{"compound": "HfCuGa2", "space_group": "Cmcm, #63", "system": "2 GPa", "method": "r2SCAN+D3(BJ)", "calculated E_gap [eV]": 0.00}
{"compound": "ScSiS3", "space_group": "R-3", "system": "on the lattice of ScSiSe3", "method": "CAM-B3LYP", "calculated E_gap [eV]": 5.05}
{"compound": "CaLiBi", "space_group": "P63/mmc, #194", "method": "rev-vdW-DF2", "remark": "doubtful: the gap is so narrow that the bands may be crossed or inverted", "calculated E_gap [eV]": 0.07}
{"compound": "Ba2HfSe4", "space_group": "P21/m, #11", "method": "DFT (r2SCAN)", "calculated E_gap [eV]": 2.54}
{"compound": "MgZn3Se2Te2", "space_group": "P3m1", "method": "vdW-DF2", "calculated E_gap [eV]": 0.71}
{"compound": "ScTi2B6", "space_group": "P6/mmm, #191", "system": "in the ScV2B6 lattice", "method": "DFT (PBEsol)", "calculated E_gap [eV]": 0.00}
{"compound": "Nb5Se4", "space_group": "I4/m, #87", "system": "under biaxial strain of +3% in the (110) plane, other dimensions fixed", "method": "hybrid DFT (HSE06)", "calculated E_gap [eV]": 0.00, "expt.": "unstrained Nb5Se4 (I4/m): band gap = 0 eV (a metal, no gap)"}
{"compound": "LaY2Co4Ga2", "space_group": "C2/m, #12", "system": "+0.75% uniaxial strain parallel to [001]", "method": "GAM", "calculated E_gap [eV]": 0.00}
{"compound": "WTa3Te8", "space_group": "P-6m2, #187", "method": "optB88-vdW", "calculated E_gap [eV]": 0.00}
{"compound": "Ti4FeRh", "space_group": "P4/mmm, #123", "method": "hybrid DFT (HSE06)", "calculated E_gap [eV]": 0.00}
{"compound": "Ir12Co2Ni", "space_group": "I4/m", "system": "+1.6% biaxial strain in the (001) plane, other dimensions held", "method": "rMS-RPBEl", "calculated E_gap [eV]": 0.00}
{"compound": "PtTaNbTe6", "space_group": "Cm, #8", "method": "HSE12s", "calculated E_gap [eV]": 0.00}
{"compound": "Mg2Sc2Ta", "space_group": "I4/mmm, #139", "method": "revTPSS", "calculated E_gap [eV]": 0.00}
{"compound": "Co2HfGe2", "space_group": "I4/mmm, #139", "method": "MS2", "calculated E_gap [eV]": 0.00}
{"compound": "Rh8Ag", "space_group": "I4/mmm, #139", "system": "in the Pt8Ag lattice", "method": "HSE12s", "calculated E_gap [eV]": 0.00}
{"compound": "Al4B2N2As3P", "space_group": "P1, #1", "system": "5 GPa", "method": "evGW0@r2SCAN", "calculated E_gap [eV]": 0.93}